compound; space group; case; theory; remark; result; measured
AlB5P6; P-6m2; -; PET-OMAD-S+D3(BJ) (machine-learned potential); -; "elastic constant C44 11.82 GPa; Poisson's ratio (Hill average) 0.255"; -
ZnCuMn6N2; P4/mmm; -; SevenNet-0 (machine-learned potential); -; elastic constant C44 43.10 GPa; -
Sn2AuRhZr2; R3m; -; MACE-MPA-0 (machine-learned potential); -; "elastic constant C44 44.82 GPa; Poisson's ratio (Hill average) 0.318; longitudinal speed of sound in a polycrystal 4.505 km/s; transverse speed of sound in a polycrystal 2.326 km/s; elastic Debye temperature 275.6 K"; -
Au; -; -; GGA-PBEsol; -; "elastic constant C44 36.67 GPa; Poisson's ratio (Hill average) 0.433; longitudinal speed of sound in a polycrystal 3.294 km/s; transverse speed of sound in a polycrystal 1.133 km/s; elastic Debye temperature 149.2 K"; C44 42 GPa (cubic, single crystal, 296.5 K), Poisson's ratio 0.42, longitudinal speed of sound 3.24 km/s (polycrystal, 295 K), transverse speed of sound 1.2 km/s (approximate), Debye temperature 165 K (fcc)
AlScN2; P4/mmm; at 6 GPa; SevenNet-0 (machine-learned potential); -; elastic constant C44 151.1 GPa; -
WZrK2O6; P4/mmm; -; PET-MAD-S 1.6 (machine-learned potential); -; elastic constant C44 78.16 GPa; -
TaSiC2; P6_3mc; -; PET-OMAD-S (machine-learned potential); -; "elastic constant C44 57.57 GPa; Poisson's ratio (Hill average) 0.308; longitudinal speed of sound in a polycrystal 6.381 km/s; transverse speed of sound in a polycrystal 3.360 km/s; elastic Debye temperature 485.9 K"; -
In2CaSbP; P6_3mc; -; MACE-MPA-0 (machine-learned potential); -; "elastic constant C44 21.60 GPa; Poisson's ratio (Hill average) 0.296; longitudinal speed of sound in a polycrystal 3.743 km/s; transverse speed of sound in a polycrystal 2.015 km/s; elastic Debye temperature 217.5 K"; -
Al2InAsSb2; P3m1; -; LDA; doubtful; "elastic constant C44 25.28 GPa; Poisson's ratio (Hill average) 0.298; Vickers hardness (empirical estimate) 3.936 GPa; longitudinal speed of sound in a polycrystal 4.367 km/s; transverse speed of sound in a polycrystal 2.342 km/s; elastic Debye temperature 255.3 K"; -
Cu4CoPtNi2; P4mm; -; PET-OMat-S (machine-learned potential); -; elastic constant C44 119.3 GPa; -
Zr2MoRh3; R-3m; -; PET-OMat-S (machine-learned potential); -; "elastic constant C44 47.83 GPa; Poisson's ratio (Hill average) 0.340; longitudinal speed of sound in a polycrystal 5.442 km/s; transverse speed of sound in a polycrystal 2.683 km/s; elastic Debye temperature 348.6 K"; -
wurtzite AlSb; -; -; PET-OMat-S (machine-learned potential); -; "elastic constant C44 24.29 GPa; Poisson's ratio (Hill average) 0.251; Vickers hardness (empirical estimate) 4.249 GPa; longitudinal speed of sound in a polycrystal 4.549 km/s; transverse speed of sound in a polycrystal 2.625 km/s; elastic Debye temperature 278.5 K"; "AlSb (F-43m): Knoop hardness 4 GPa, longitudinal speed of sound 4.91 km/s, transverse speed of sound 2.84 km/s, Debye temperature 292 K; AlSb (zincblende, F-43m): Poisson's ratio 0.33"
Cs2Rb2PI; R-3m; -; GGA-PBE; -; "elastic constant C44 4.00 GPa; Poisson's ratio (Hill average) 0.304; longitudinal speed of sound in a polycrystal 2.014 km/s; transverse speed of sound in a polycrystal 1.070 km/s; elastic Debye temperature 92.95 K"; -
B2 AuCd; Pm-3m; -; LDA; -; "elastic constant C44 55.11 GPa; Poisson's ratio (Hill average) 0.439"; C44 43.9 GPa (bcc, single crystal, ordered)
W; -; -; r²SCAN; -; "elastic constant C44 146.7 GPa; Poisson's ratio (Hill average) 0.292; longitudinal speed of sound in a polycrystal 5.291 km/s; transverse speed of sound in a polycrystal 2.868 km/s; elastic Debye temperature 380.2 K"; C44 151.4 GPa (cubic, single crystal, 293 K), Poisson's ratio 0.284 (bcc, 293 K), longitudinal speed of sound 5.22 km/s (polycrystal, 295 K), transverse speed of sound 2.89 km/s (ultrasonic), Debye temperature 400 K (bcc)
CsCl-type AlRu; -; -; r²SCAN; -; "elastic constant C44 136.7 GPa; Poisson's ratio (Hill average) 0.274; longitudinal speed of sound in a polycrystal 6.880 km/s; transverse speed of sound in a polycrystal 3.838 km/s; elastic Debye temperature 537.6 K"; Poisson's ratio 0.28 (polycrystal, experimental column of Table 8)
AlGaSeS; P3m1; -; MACE-MPA-0+D3(BJ) (machine-learned potential); -; "elastic constant C44 14.27 GPa; Poisson's ratio (Hill average) 0.228"; -
MoAl3; I4/mmm; -; EAM (force field); doubtful: it relaxed to a cell whose proportions differ from the given one's by over 8%; "elastic constant C44 25.68 GPa; Poisson's ratio (Hill average) 0.336; longitudinal speed of sound in a polycrystal 4.331 km/s; transverse speed of sound in a polycrystal 2.154 km/s; elastic Debye temperature 279.8 K"; -
Hg4S3Se; P3m1; lattice fixed to that of Cd4S3Se; GGA-PBEsol; -; "elastic constant C44 11.35 GPa; Poisson's ratio (Hill average) 0.402; longitudinal speed of sound in a polycrystal 3.235 km/s; transverse speed of sound in a polycrystal 1.309 km/s; elastic Debye temperature 149.9 K"; -
Hg6S5Te; P3m1; -; Stillinger-Weber (force field); -; elastic constant C44 19.47 GPa; -
TiCaO2Se; P3m1; -; MACE-MPA-0 (machine-learned potential); -; "elastic constant C44 67.06 GPa; Poisson's ratio (Hill average) 0.329; longitudinal speed of sound in a polycrystal 5.978 km/s; transverse speed of sound in a polycrystal 3.015 km/s; elastic Debye temperature 406.1 K"; -
Cd5SSe4; R3m; -; Stillinger-Weber (force field); -; "elastic constant C44 30.59 GPa; Poisson's ratio (Hill average) 0.250; longitudinal speed of sound in a polycrystal 4.213 km/s; transverse speed of sound in a polycrystal 2.432 km/s; elastic Debye temperature 267.7 K"; -
K2ClBr; P4/mmm; lattice fixed to that of Tl2ClBr; MACE-MPA-0 (machine-learned potential); -; "elastic constant C44 0.69 GPa; Poisson's ratio (Hill average) 0.323"; -
Al2Ru; I4/mmm; -; r2SCAN+rVV10; -; "elastic constant C44 186.2 GPa; Poisson's ratio (Hill average) 0.202; longitudinal speed of sound in a polycrystal 7.710 km/s; transverse speed of sound in a polycrystal 4.712 km/s; elastic Debye temperature 648.0 K"; Al2Ru (orthorhombic TiSi2 type, Fddd): Debye temperature 520 K (ceramic, from elastic constants, ultrasonic pulse echo)